Simulation summary

With r2SCAN+SOC, we obtain for rock-salt ScS (Fm-3m) (remark: without LO-TO splitting) an ω_max(Γ) of 316 1/cm. With r2SCAN, we obtain for Ba2O6PbSn (Fm-3m) (biaxially strained by +2% in the (001) plane) an E(ε) − E(0) of 9.503 meV per atom and a ⟨σ∥⟩ (tension positive) of 5.214 GPa. Calculations on GeSi3TaTi (C2) (under 4.5 GPa) with PBEsol yield a lattice parameter a of 4.777 Å, a b-axis lattice constant of 8.234 Å, a lattice constant c of 4.912 Å, a mass density of 7.582 g/cm^3, a nearest-neighbor distance averaged over all atoms of 2.538 Å and a shortest Ta–neighbor distance in the first coordination shell of 2.571 Å. With r2SCAN, we obtain for Al2In3N4Sb (Cm) an electronic DOS in a window of about ±0.2 eV centered on the Fermi energy of 0.102 states/eV per atom. With vdW-DF2, we obtain for β-quartz silicon dioxide (remark: doubtful) a harmonic average of the effective mass of holes over crystal directions of 3.323 m₀. With PBE+D3, we obtain for wurtzite gallium antimonide (P63mc) (uniaxial strain ε = +2.4% along [11-20]) (remark: without LO-TO splitting) an ω_max(Γ) of 229 1/cm. Experiment gives unstrained GaSb (zinc blende, F-43m) a highest zone-centre phonon of 225.6 cm⁻¹ (Raman scattering). With PBE, we obtain for GeSn (P63mc) a mass density of 5.327 g/cm^3, a nearest-neighbor distance averaged over all atoms of 2.682 Å, a lattice parameter a of 4.379 Å, a lattice constant c of 7.185 Å and a shortest interatomic distance involving Sn of 2.682 Å. With PET-OMat-S (machine-learned potential), we obtain for MnMoOsZr (I-4m2) a bulk modulus of 189 GPa. With r2SCAN, we obtain for AlN4Sc2Y (Cmme) a harmonic average of the effective mass of holes over crystal directions of 0.390 m₀ and a relative energy vs. I4/mmm ordering of 33.22 meV per atom. Calculations on AsNb2P2Ta (Cm) (uniaxial strain ε = +1% along [100]) with PBE yield a volume of 16.6 Å³/atom. Calculations on CsF2Tl (P4/mmm) with PBE yield a harmonic average of the effective mass of holes over crystal directions of 0.818 m₀. Calculations on NaH (Fm-3m) (+1.2% uniaxial strain along [001]) with LDA yield a volume of 13.1 Å³/atom. When unstrained NaH (Fm-3m) is measured, the volume is 14.53 Å³/atom (diffraction).